First-principles data

Formula  Symmetry  Case  Theory  Remark  Result  lab value
monoclinic bismuth disulfide (BiS2)  C2/m  -  LDA  doubtful: it relaxed to a cell whose proportions differ from the given one's by over 8%  mean atomic volume 25 Å3/atom  -
monoclinic Sr2Ag2Bi2Se3S3  Pm  -  r2SCAN  -  mean atomic volume 26 Å3/atom  -
rhombohedral Bi3S4  R-3m  -  r2SCAN+rVV10+SOC  doubtful: it includes the strain energy of another functional's geometry  formation energy -0.3 eV atom⁻¹  -
orthorhombic chlorine (Cl)  Pbca  pressurized to 8 GPa  r2SCAN+D3(BJ)  doubtful  electron effective mass 0.87 m₀  -
BaSrCa4P2Sb2  I4mm  -  HSE06  -  calculated E_g (direct) 2.333 eV  -
orthorhombic Ga6AsP5  C222  uniaxial [010] strain of -1.6%  PBEsol  -  total energy per atom referenced to zero strain 1.605 meV per atom; stress along the uniaxial loading direction (positive for tension) -1.434 GPa  -
orthorhombic LiAlTi2O6  Pmm2  -  SevenNet-l3i5 (machine-learned potential)  doubtful: it relaxed to a cell whose proportions differ from the given one's by over 8%  lowest zone-centre optic mode frequency (negative when imaginary) -115.7 cm⁻¹  -
tetragonal Pb4ZnSe2Te3  I4mm  -  HSE06  -  formation energy -0.4 eV atom⁻¹  -
rhombohedral TiScBr6  R-3  -  SevenNet-l3i5 (machine-learned potential)  -  formation energy -1.5 eV atom⁻¹  -
monoclinic Ni2AuAgPb4  P2/m  -  PET-OMat-S (machine-learned potential)  -  mean atomic volume 23 Å3/atom  -
CoPd  Pnma  -  r2SCAN  -  net magnetic moment μ 1.2 μB/atom  CoPd (alloy, Fm-3m): saturation moment per atom = 1.165 μB (magnetic induction)
orthorhombic TiBi2  Pnma  -  LDA  -  density of states N(E) averaged over approximately E_F ± 0.4 eV 0.675 states/eV per atom  -
Fe2PtCo2NiGa2  P-4m2  -  SevenNet-l3i5 (machine-learned potential)  -  VRH shear modulus G 44.93 GPa; Young's modulus E in the Hill approximation 123.9 GPa; elastic tensor component C11 208.7 GPa; elastic tensor component C12 126.5 GPa; elastic tensor component C13 169.4 GPa; elastic tensor component C33 225.4 GPa  -
tetragonal Hf5Bi4  I4/m  biaxial ε_∥ = +1.6%, (001) plane  PBEsol  doubtful  total energy per atom referenced to zero strain 3.760 meV per atom  -
Ta3Ti4  I4/mmm  -  HSE06  doubtful: it relaxed to a cell whose proportions differ from the given one's by over 8%  calculated bandgap 0.0 eV  -
15R-ZnS  R3m  -1.5% uniaxial strain along [0001]  HSE06  -  calculated bandgap 3.4 eV  unstrained ZnS (cubic, F-43m): band gap = 3.8 eV (single crystal)